First-principles data

Hf2IrPdSi2 (P21/m) by r²SCAN => DOS within ~0.4 eV of EF 0.487 states/eV per atom, E − E(P21/c ordering) 9.957 meV per atom
vacancy-ordered double perovskite SnRb₂Cl₆ by MACE-MPA-0 (machine-learned potential) => V/N 31.5 A^3/atom; vs measured: volume 28.94 Å³/atom (diffraction)
Nb₅Ba₂O₉ (P4/mmm), +1.5% equibiaxial strain in (100) by SevenNet-l3i5 (machine-learned potential) => V/N 14.2 A^3/atom; vs measured: unstrained Nb5Ba2O9 (P4/mmm): volume 13.29 Å³/atom (diffraction)
In₄Au₃AgO₈ (Imm2) by MACE-MPA-0 (machine-learned potential) => formation energy per atom -1.14 eV atom⁻¹
HP1-SiS₂ by GLLB-SC => calculated electronic band gap 5.52 eV
wurtzite HgTe by r2SCAN+rVV10 => B0 42 GPa; vs measured: HgTe (F-43m): bulk modulus 42.3 GPa
CrInCs₂Br₆ (Fm-3m) by MVS (remark: not the ground state) => average electron effective mass 0.81 mₑ
RhSc₂Mg (P4/mmm) by PET-OMat-S (machine-learned potential) => G_VRH 32.72 GPa, Hill Young's modulus EH 84.62 GPa, elastic stiffness c11 120.2 GPa, elastic stiffness c12 66.30 GPa, elastic stiffness c13 51.07 GPa, elastic stiffness c33 70.19 GPa